{"compound": "Ge1 O4 Pt1", "space_group": "I41md, No. 109", "method": "HSE06", "calculated band gap [eV]": 2.78}
{"compound": "Mo1 O6 W1", "space_group": "P4/nmm, No. 129", "method": "r2SCAN+U", "calculated band gap [eV]": 0.70}
{"compound": "Cs3KHf2O6", "space_group": "P21/m", "method": "r²SCAN", "calculated band gap [eV]": 4.46}
{"compound": "F6 Mn1 Pd2", "space_group": "C2/m, No. 12", "method": "r2SCANh", "calculated band gap [eV]": 2.16}
{"compound": "GaAl4Sb5", "space_group": "I-4", "method": "DD-r2SCANH with spin-orbit coupling", "calculated band gap [eV]": 1.55, "expt.": "Al0.8Ga0.2Sb (alloy, F-43m): band gap 1.49 eV (300 K, cast ingot, p-type 8.6e17 to 2.8e18 cm-3, optical)"}
{"compound": "AcZrNbO6", "space_group": "P312", "method": "PBE0", "calculated band gap [eV]": 6.15}
{"compound": "Ge1 Sn2 Te3", "space_group": "P3m1, No. 156", "method": "r2SCAN+rVV10", "calculated band gap [eV]": 0.42}
{"compound": "Al3 In1 N4", "space_group": "Pmn21, No. 31", "method": "HSEsol", "calculated band gap [eV]": 4.04}
{"compound": "Al2 Be1 O6 Si1", "space_group": "P21/c, No. 14", "method": "HSE06", "calculated band gap [eV]": 6.95}
{"compound": "Mg2PtAuSnSb", "space_group": "R3m", "method": "PBEsol", "calculated band gap [eV]": 0.00}
{"compound": "Lu3Ga2Al3O12", "space_group": "Ia-3d", "method": "HSE06", "calculated band gap [eV]": 6.25}
{"compound": "K1 O4 Sb2", "space_group": "Fd-3m, No. 227", "method": "r2SCAN+rVV10", "calculated band gap [eV]": 0.00}
{"compound": "Cd1 Cu2 Ge1 S1 Se3", "space_group": "Cm, No. 8", "method": "DD-r2SCANH with spin-orbit coupling", "calculated band gap [eV]": 0.81}
{"compound": "Mn3 O7 Zn1", "space_group": "R-3, No. 148", "method": "r²SCAN", "calculated band gap [eV]": 1.99}
{"compound": "LiTa3O8", "space_group": "C2/c", "method": "HSE06", "calculated band gap [eV]": 4.98}
{"compound": "Cu4 Mn1 Y1", "space_group": "F-43m, No. 216", "method": "r²SCAN", "calculated band gap [eV]": 0.00}
{"compound": "BaZrN2", "space_group": "P4/nmm", "method": "HSE06", "calculated band gap [eV]": 2.07, "expt.": "band gap 1.97 eV (polycrystal, optical absorption edge)"}
{"compound": "Al1 B3 N3 Sb1 Si1 Te1", "space_group": "P3, No. 143", "method": "HSE06", "calculated band gap [eV]": 1.07}
{"compound": "Be1 I4 Sr1", "space_group": "I41/amd, No. 141", "method": "HSE06", "calculated band gap [eV]": 4.66}
{"compound": "Al1 Be2 F7", "space_group": "C2, No. 5", "method": "DD-RSH-CAM", "calculated band gap [eV]": 15.88}
{"compound": "Ir3 Mg2 Si1", "space_group": "P63/mmc, No. 194", "method": "r²SCAN", "calculated band gap [eV]": 0.00}
{"compound": "F2 Xe1", "space_group": "I4/mmm, No. 139", "method": "HSE06", "calculated band gap [eV]": 4.28}
{"compound": "epsilon-VO(PO4)", "space_group": "Cc, No. 9", "method": "r²SCAN", "calculated band gap [eV]": 2.03}
{"compound": "Be2 P4 Si1 Sn1", "space_group": "P-4m2, No. 115", "method": "r²SCAN", "calculated band gap [eV]": 0.88}
{"compound": "Cu4 Ge3 O8", "space_group": "R-3m, No. 166", "method": "HSE06", "calculated band gap [eV]": 2.03}
{"compound": "As1 In3 S2", "space_group": "Immm, No. 71", "method": "r²SCAN", "calculated band gap [eV]": 0.00}
{"compound": "Sr2AgInAsPH2", "space_group": "R3m", "method": "HSE06", "calculated band gap [eV]": 0.45}
{"compound": "B2 Mo1 Ni1", "space_group": "Pnma, No. 62", "method": "r²SCAN", "calculated band gap [eV]": 0.00}
{"compound": "Bi1 Mg1 Na1", "space_group": "P4/nmm, No. 129", "method": "HSE06", "calculated band gap [eV]": 0.72}
{"compound": "CuSbTe2", "space_group": "Pnma", "method": "HSE06+D3", "calculated band gap [eV]": 0.79}
{"compound": "KSbO(OH)4", "space_group": "P4/m", "method": "G0W0 with spin-orbit coupling", "calculated band gap [eV]": 5.31}
{"compound": "Ba3 Bi3 K1 O12 Sn1", "space_group": "R-3m, No. 166", "method": "r2SCAN+rVV10", "calculated band gap [eV]": 0.00}